Simulation summary

crystal & symmetry & case & functional & work function [eV] & observed \\
\hline
MoSe2 & P21/m & sheet, 2 layers & PBE+D3(BJ) & 5.0 & MoSe2 (hexagonal monolayer, P63/mmc): work function = 4.27 eV (monolayer, 300 K, UPS secondary electron onset) \\